Computed values

chalcostibite CuSbS2 (#62), [010] axis strained by -2.4%, remaining dimensions unchanged
functional: r2SCAN
computed band gap: 1.0 eV
expt.: CuSbS2 (Pnma): optical gap 1.4 eV (taken as an indirect edge, at an unstated temperature, by diffuse reflectance, on a powder)

CaCO3 (R32)
functional: PBEsol
computed band gap: 5.0 eV